DFT-LDA predicts that Li2MgZnN2 in R3m has an average volume per atom of 9.6 Å3/atom.
Experiment gives Zn2GeO4 (willemite, R-3) a band gap of 4.6 eV. HSE predicts that zinc orthogermanate (Zn2GeO4) in I-42d has a calculated minimum direct energy gap of 3.892 eV.
AM05 predicts that Ni3Sn-type La3Al (remark: doubtful: it includes the strain energy of another functional's geometry) has an E_f of -0.16 eV per atom.
SCAN+rVV10 gives PtTeBr2 in P21/m a me* of 0.44 m₀.
GGA-PBEsol predicts that LaGa3 in Pmmn (remark: without LO-TO splitting) has a highest Γ-point phonon frequency of 192 cm-1.
SevenNet-l3i5 (machine-learned potential) gives Sr2YScAg2Se6 in Cm an E_f of -1.45 eV per atom.
HSE12s predicts that Sc2GaAl3 in Pmm2 has an electronic DOS in a window of about ±0.2 eV centered on the Fermi energy of 0.315 states/eV per atom.
r2SCAN-L gives ZrIn2Ga in I4/mmm an average volume per atom of 20.8 Å3/atom.
r²SCAN gives SiGeO4 in P1 (+0.5% biaxial strain in the (100) plane) an average volume per atom of 13.1 Å3/atom.
As measured, unstrained AgGaSe2 (chalcopyrite, I-42d) has a band gap of 1.8 eV (298 K). HSE12 predicts that AgGaSe2 in P-4m2 (+2.4% uniaxial strain along [110], other dimensions held) has a calculated energy gap of 1.15 eV.
vdW-DF predicts that ZrNbSe4 in P2/m has an average volume per atom of 26.1 Å3/atom.
HSE gives Ag2BC2 in I4/mmm a bulk modulus of 58 GPa.
GGA-PBEsol predicts that SrAg2GeS2Se2 in C2 has an E_f of -0.71 eV per atom.
r²SCAN predicts that HgSnAs2 in I-42d has a Voigt–Reuss–Hill shear modulus of 25.54 GPa, a Hill Young's modulus EH of 66.36 GPa, an elastic constant C11 of 76.69 GPa, an elastic constant C12 of 44.06 GPa, an elastic constant C13 of 44.66 GPa and an elastic constant C33 of 75.45 GPa.
Experiment gives Cu2ZnGeSe4 (I-4) a band gap of 1.38 eV (powder, diffuse reflectance). r²SCAN gives CZGeSe (Cu2ZnGeSe4) in I-4 a calculated energy gap of 0.31 eV.
DFT-LDA gives Mg3SSe2 in Immm (-2% biaxial strain in the (001) plane) an E_strain of 7.550 meV atom⁻¹ and a half-trace of the in-plane stress tensor (compression negative) of -3.256 GPa.
BEEF-vdW gives Ti2PdAg in Fm-3m a net spin moment of 0.52 Bohr magnetons per atom.
HSE gives Ta2Pd in I4/mcm (remark: doubtful: it includes the strain energy of another functional's geometry) an E_f of -0.17 eV per atom.
GGA-PBEsol gives ZnY2O4 in Cmcm a hole effective mass mh* harmonically averaged over directions of 0.965 m₀.
PET-OMat-S+D3(BJ) (machine-learned potential) predicts that SiSSe in C2/m (at 2 GPa) has an average volume per atom of 22.9 Å3/atom.
GGA-PBEsol predicts that V2InN in P63/mmc has a resistivity ρ at 300 K of 33.2 μΩ-cm.
r²SCAN predicts that InB4NAs4 in R3m has an average volume per atom of 14.2 Å3/atom.
r²SCAN gives NbAu in Pmma an E_f of -0.14 eV per atom.
Experimentally, CuGaS2 (I-42d) has a volume of 18.72 Å³/atom (diffraction). MACE-MPA-0 (machine-learned potential) gives CuGaS2 in R-3m an average volume per atom of 19.6 Å3/atom.